Calculations on HfNbPtS6 [P3m1] with LDA yield a density of electronic states g(E) within roughly 0.2 eV on either side of the Fermi level of 0.288 states/eV per atom.
Calculations on Cr$_5$Ge$_3$C [P6$_3$/mcm, No. 193] with PET-OMat-S (machine-learned potential) (remark: without LO-TO splitting) yield a highest optical phonon frequency at Γ of 685 cm⁻¹.
With HSE06, we obtain for Y$_3$GaSe$_4$S$_2$ [P1, No. 1] (ε$_{biax}$ = +1.2% in the (001) plane) a calculated E$_g$ of 2.50 eV.
With PET-OMAD-S (machine-learned potential), we obtain for TaNbAl6 [Amm2] a K$_0$ of 121 GPa.
With TASK, we obtain for ScO2 [C2/m] (-1.2% biaxial strain in the (001) plane) (remark: doubtful) an orientationally averaged effective hole mass (harmonic average) of 2.379 m0.
With r²SCAN+D3(BJ), we obtain for C6Cl4O2 [P21/c] (remark: doubtful) an electron effective mass m* of 3.75 m0.
Calculations on Ir2PtNiSi4 [Amm2] (on the lattice of Co2PtNiSi4) with r2SCAN yield a nearest-neighbor distance averaged over all atoms of 2.306 Å and an average of the 11 shortest interatomic distances from the Ir site of 2.584 Å.
With N12, we obtain for intermetallic Sc$_2$ZrCo$_3$ [P4/mmm, No. 123] a largest atomic spin magnetic moment of 0.431 μB.
With r2SCAN, we obtain for B$_2$PAs [I$\bar{4}$2d, No. 122] a G$_{Hill}$ of 155.4 GPa, a Young's modulus (Voigt–Reuss–Hill average) of 350.2 GPa, a C11 of 326.2 GPa, a C12 of 70.70 GPa and a C13 of 72.09 GPa.
With OFR2, we obtain for Ag$_2$Co$_2$TeO$_6$ [C2/m, No. 12] a magnetic moment of 0.55 μB per atom.
With PET-OMat-S (machine-learned potential), we obtain for intermetallic RhAgIr$_6$ [P4/mmm, No. 123] a minimum optical phonon frequency ω$_{min}$ at the Γ point (imaginary modes negative) of 81.71 cm⁻¹.
Calculations on B$_5$P$_2$AsSb$_2$ [R3m, No. 160] with r2SCAN yield a unit cell dimension a of 3.456 Å, a unit-cell edge length c of 42.44 Å, a density of 4.931 g cm⁻³ and a nearest-neighbor distance averaged over all atoms of 2.041 Å.
With evGW0@r²SCAN, we obtain for KAg$_3$ZnC$_6$N$_6$ [P312, No. 149] a calculated E$_g$ (direct) of 5.124 eV.
With LDA, we obtain for an isolated sheet of ReSeTe a work function of 4.53 eV.
With PBEsol, we obtain for intermetallic Ru$_2$CuAl$_6$ [C2/c, No. 15] a V/N of 16.3 Å³/atom.
With HSE06+D3, we obtain for tungsten selenide (WSe$_2$) [P$\bar{6}$m2, No. 187] a calculated E$_g$ of 1.90 eV. In experiments on WSe2 (P-6m2), the optical gap is 1.74 eV (film, 1 layer, 12 K, micro-photoluminescence).
With SevenNet-0 (machine-learned potential), we obtain for hafnium niobium ruthenium nitride (Hf$_2$Nb$_3$RuN$_6$) [Amm2, No. 38] a minimum optical phonon frequency ω$_{min}$ at the Γ point (imaginary modes negative) of -79.47 cm⁻¹.
With TASK, we obtain for BaLuTe$_2$Cl [P4/mmm, No. 123] an electron effective mass m* of 0.29 m0.
With HSE03, we obtain for potassium copper sulfide (KCu$_4$S$_3$) [P4/mmm, No. 123] a V/N of 17.8 Å³/atom.
Calculations on Li$_3$SbS$_4$ [I4/mmm, No. 139] (under 3 GPa) with r2SCAN (remark: doubtful: the average over energy may be far from the value at the Fermi level itself, and can even change the other way) yield a density of electronic states g(E) within roughly 0.2 eV on either side of the Fermi level of 0.444 states/eV per atom.
Calculations on intermetallic LaLiCu$_2$Ni$_2$ [P$\bar{3}$m1, No. 164] (ε$_{biax}$ = +2% in the (10$\bar{1}$0) plane) with PET-MAD-S 1.6 (machine-learned potential) yield a V/N of 16.0 Å³/atom.
Calculations on scandium uranium copper silicide (ScU$_3$Cu$_8$Si$_8$) [I4mm, No. 107] (ε$_{biax}$ = +1.5% in the (001) plane) with PBEsol yield an out-of-plane strain ε$_⊥$ for the (001) orientation of -1.894 %.
Calculations on NbW$_3$S$_4$Se$_4$ [Imm2, No. 44] with r²SCAN+D3(BJ) yield a unit cell dimension a of 3.273 Å, a lattice parameter b of 25.38 Å, a unit-cell edge length c of 5.665 Å, a density of 7.682 g cm⁻³, a nearest-neighbor distance averaged over all atoms of 2.456 Å and a shortest center-to-vertex distance in the Nb coordination polyhedron of 2.438 Å.
Calculations on titanium hafnium tantalum silicide (TiHf$_2$TaSi$_4$) [Pmmm, No. 47] (ε_[100] = -1.5%, uniaxial) with r2SCAN yield a density of electronic states g(E) within roughly 0.2 eV on either side of the Fermi level of 0.490 states/eV per atom, a strain energy E$_s$ of 1.896 meV/atom and a uniaxial stress (tension positive) of -2.629 GPa.